As measured, NaBr (Fm-3m) has a longitudinal speed of sound of 3.33 km/s (NaCl structure, polycrystal, derived from elastic constants and density, VRH average), a transverse speed of sound of 1.885 km/s (298 K) and a Debye temperature of 224 K (NaCl structure, 298 K, from elastic constants). DFT (PBE) predicts that rock-salt NaBr (Fm-3m) has a P-wave velocity of 3.33 km s⁻¹, a transverse acoustic velocity of 1.91 km s⁻¹ and a Debye temperature (Θ_D) of 208 K. rVV10 gives α-lithium iridate a formation energy per atom of -1.56 eV per atom. Experimentally, Re3B (Cmcm) has a volume of 12.21 Å³/atom (diffraction). rev-vdW-DF2 gives Re3B (#63) a volume of 12.4 Å^3/atom. Experiment gives W18O49 (P2/m) a formation enthalpy of -13800 kJ/mol, or -2.13 eV/atom (monoclinic). DFT (r2SCAN) predicts that W18O49 (P2/m) has a formation energy per atom of -2.31 eV per atom.